Q: What does r²SCAN give for V4Zn5 in I4/mmm?
A: The elongation of the Wulff shape is 1.08, the flatness of the crystal's equilibrium form is 1, the percentage of total facet area from the dominant form in the equilibrium morphology is 30 %, the mean surface energy of the equilibrium morphology is 1.798 J/m2, the E_f of a 5 nm nanoparticle is 0.110 eV per atom and the Wadell sphericity of the Wulff polyhedron is 0.95.

Task: estimate the r²SCAN result for the (131) surface of Co₇Ti₂ in Fmmm, #69.
Answer: surface energy γ 2.4 J/m2

Task: estimate the r2SCAN+rVV10 result for CaSb₂F₈ in C2/m, #12.
Answer: shear modulus G 14 GPa and modulus of elasticity 36 GPa

Task: estimate the TASK result for ThGeO₄ in I4₁/a, #88.
Answer: computed difference between the minimum direct gap and the fundamental gap with the TASK functional 0.00 eV

Task: estimate the r²SCAN result for L12 CuNi₃.
Answer: total magnetic moment per atom 0.4 μB per atom

Task: estimate the r²SCAN result for the Al interstitial in SnPd₆Sb in P4/mmm, #123.
Answer: binding energy of a single interstitial Al atom -0.95 eV, voltage for inserting one aluminum atom -0.32 V, relaxation volume of one Al interstitial 34.1 Å³ and change in the cell's net magnetic moment due to a single aluminum interstitial 0.00 μB

Task: estimate the GGA-PBEsol result for Fe5Pt3 in Cmmm.
Answer: maximum on-site magnetic moment 2.77 μB, magnetisation μ_0M 1.65 T, abs((N_↑ − N_↓)/(N_↑ + N_↓)) at E_F 51 % and magnetic energy difference ΔE = E_other − E_FM (lowest-energy other order) 10 meV per magnetic atom

Task: estimate the r2SCAN+rVV10 result for CuBaTe₂ in P4/nmm, #129.
Answer: density ρ 6.24 g/cm³, formation energy ΔE_cp relative to the most competing phases 12 meV/atom, energy of cohesion 3.92 eV per atom and DOS at E_F 0.18 per eV per atom

Task: estimate the r²SCAN result for GaMg₂CuS₄ in Pmn2₁, #31.
Answer: total magnetic moment per atom 0.0 μB per atom

Task: estimate the r²SCAN result for V₃SiN in Cmcm, #63.
Answer: bulk elastic modulus 237 GPa

Q: What does r2SCAN+rVV10, quasi-harmonic to first order give for Au₃La₂Sb in Pmm2, #25?
A: The mean linear thermal expansion coefficient at 300 K from r2SCAN is 12.1 10⁻⁶/K, the average linear thermal expansion coefficient from 300 to 1000 K calculated with r2SCAN is 12.1 10⁻⁶/K, the mode-averaged Grüneisen parameter at 300 K calculated with the r²SCAN functional is 1.68 and the α_V B_T (300 K, r²SCAN) is 2.73 MPa/K.

Task: estimate the a hybrid's calculation of manganese's light (HSE06 ΔSCF on r2SCAN+U's structure, scaled to measurement) result for ZnMg₂S₃ in Cmc2₁, #36.
Answer: luminescence energy of divalent manganese 2.205 eV

Q: What does r²SCAN give for GaPtLi₂ in F-43m, #216?
A: The total magnetic moment per atom is 0.0 μB per atom.

Task: estimate the r²SCAN result for Nb₂Zr₂C₃ in R-3m, #166.
Answer: ΔH_f -0.8 eV per atom

Task: estimate the HSE result for ordered Mg₀.₅Zn₀.₅S in Pna2₁, #33.
Answer: computed direct gap E_g^dir 4.08 eV

Q: What does an optimally tuned hybrid with spin-orbit coupling give for InCdPSe in R3m, #160?
A: The computed E_g is 1.4 eV.